Calculated properties

ordered Sn0.2Si0.8C [#156], ε_[1-100] = -1%, uniaxial by PET-MAD-S 1.6 (machine-learned potential) -> volume 11.4 Å^3/atom
RuO2 [#136], ε_[001] = -1%, uniaxial by GFN1-xTB (tight binding) -> volume 10.5 Å^3/atom; vs measured: unstrained RuO2 (P42/mnm): volume = 10.45 Å³/atom (diffraction)